Computed values

PET-MAD-S 1.6 (machine-learned potential) gives Si5C3 (No. 8) (applied [001]–[010] shear of +1.5%) a strain energy of 1.070 meV/atom and a shear stress τ of 1.937 GPa. optB88-vdW predicts that tantalum diselenide (No. 194) (external pressure of 4 GPa) has a V/N of 21.3 A^3/atom. Experiment gives TaSe2 (P63/mmc) at ambient pressure a volume of 21.58 Å³/atom (diffraction). LDA gives Si2GeO6 (No. 21) (under biaxial strain of -1% in the (010) plane) a V/N of 14.4 A^3/atom. GGA-PBE gives AlScN2 (No. 156) (external pressure of 4 GPa) a lowest optical-branch frequency at the BZ center (negative for an imaginary mode) of 204.0 cm-1 and an average ε_∞ of 5.862. LDA (VWN) gives PbCdO2 (No. 99) (remark: doubtful) an orientationally averaged effective hole mass (harmonic average) of 0.670 m₀. WC gives hcp Co (P63/mmc) a near-Fermi-level density of states (DOS, window half-width ≈ 0.2 eV) of 0.848 states/eV per atom, a near-E_F spin polarization of -61.68 % and a maximum atom-resolved spin moment of 1.613 μ_B. In experiments on it, the ordered moment is 1.71 μB (powder, for Co). GGA-PBE predicts that Al2LuLaO6 (No. 164) has a conduction-band effective mass of 0.39 m₀. LDA predicts that GaAlBi2 (P-4m2) (-1% uniaxial strain along [001]) (remark: without LO-TO splitting) has a highest optical phonon frequency at Γ of 304 cm-1. PET-OMat-S (machine-learned potential) predicts that FeNbN2 (No. 115) has a lowest optical-branch frequency at the BZ center (negative for an imaginary mode) of 142.3 cm-1. PBEsol+D3(BJ) predicts that t-selenium has a V/N of 22.3 A^3/atom. Measurements on it find a volume of 27.10 Å³/atom (diffraction). GW (G0W0@PBE) predicts that GaInP2 (No. 156) has a calculated minimum direct band gap of 1.131 eV. Measurements on Ga0.5In0.5P (alloy, F-43m) find a band gap of 1.98 eV. r²SCAN gives TaVN2 (P-6) (at 4.5 GPa) a near-Fermi-level density of states (DOS, window half-width ≈ 0.4 eV) of 0.218 states/eV per atom. LDA predicts that sodium hydrosulfide (No. 11) (applied [001]–[010] shear of +5.4%) has a lowest optical-branch frequency at the BZ center (negative for an imaginary mode) of 80.03 cm-1. GGA-PBE gives Li9Ge4 (No. 194) (uniaxially strained by +2.4% along [0001]) a V/N of 16.3 A^3/atom. Experiment gives unstrained Li9Ge4 (Cmcm) a volume of 16.61 Å³/atom (diffraction). LDA gives SnAg3 (No. 221) (remark: doubtful) a mean magnitude of the group velocity on the Fermi surface of 11.85 10⁵ m/s. LDA gives Zn3CdMgO5 (No. 160) (remark: doubtful: it includes the strain energy of another functional's geometry) an E_form of -1.81 eV/atom. LAK gives ZnLu2S4 (No. 227) (remark: doubtful: it includes the strain energy of another functional's geometry) an E_form of -2.02 eV/atom. r²SCAN gives Te2V2O9 (No. 43) (under biaxial strain of -1.5% in the (001) plane) a conduction-band effective mass of 6.57 m₀. GGA-PBEsol predicts that Ti2LaKO6 (No. 38) (uniaxially strained by +2% along [100]) (remark: doubtful) has a conduction-band effective mass of 0.61 m₀. PBE+D3(BJ) predicts that SnPbAs2 (No. 160) has a V/N of 33.7 A^3/atom. r²SCAN gives a two-dimensional crystal of Ga2SeS a conduction-band effective mass of 0.48 m₀. GFN1-xTB (tight binding) gives Ag2HgI4 (I-4) (+2.4% biaxial strain in the (001) plane) a strain energy of 2.887 meV/atom and a direction-averaged in-plane stress σ_ip (positive for tension) of 0.497 GPa. GGA-PBEsol predicts that Zn4HgS5 (No. 160) has a unit-cell parameter a of 3.848 angstrom, a c lattice constant of 47.66 angstrom, a mass density of 5.073 g/cm3, a ⟨d_NN⟩ of 2.336 angstrom, a distance from sulfur to the closest atom in its first coordination shell of 2.304 angstrom and a maximum first-shell bond length around sulfur of 2.502 angstrom. GGA-PBEsol predicts that PZT 50/50 (No. 99) (under biaxial strain of -2% in the (001) plane) has a V/N of 13.5 A^3/atom. GGA-PBE predicts that BiCo2Zr2Sb (No. 160) (remark: without LO-TO splitting) has a highest optical phonon frequency at Γ of 238 cm-1. EAM (force field) gives Al5Co4Au (No. 8) (remark: doubtful: it relaxed to a cell whose proportions differ from the given one's by over 8%; without LO-TO splitting) a highest optical phonon frequency at Γ of 332 cm-1. PET-OMAD-S (machine-learned potential) predicts that Al3As2Sb (Cm) has a V/N of 24.9 A^3/atom. GGA-PBE predicts that Ni (Fm-3m) has a near-Fermi-level density of states (DOS, window half-width ≈ 0.2 eV) of 1.633 states/eV per atom, a mean magnitude of the group velocity on the Fermi surface of 2.878 10⁵ m/s, a near-E_F spin polarization of -78.87 %, a maximum atom-resolved spin moment of 0.632 μ_B, a G_H of 93.58 GPa and a VRH Young's modulus of 241.9 GPa. Experimentally, it has an ordered moment of 0.6 μB (for Ni, reduced to saturation at 0 K), a shear modulus of 76 GPa (typical value) and a Young's modulus of 207 GPa (fcc, average). MEAM (force field) predicts that silicon carbide (No. 166) (uniaxially strained by +1.6% along [11-20]) has a V/N of 9.9 A^3/atom. Experimentally, unstrained SiC (R3m) has a volume of 10.33 Å³/atom (diffraction). MACE-MPA-0 (machine-learned potential) predicts that spinel Ti2LiO4 (No. 227) (under biaxial strain of -1.5% in the (001) plane) has a strain energy of 2.921 meV/atom and a direction-averaged in-plane stress σ_ip (positive for tension) of -2.943 GPa. r²SCAN gives Ti2ScKO6 (No. 38) a conduction-band effective mass of 2.98 m₀. MACE-MPA-0 (machine-learned potential) gives Cu4Ag (No. 12) a V/N of 13.3 A^3/atom.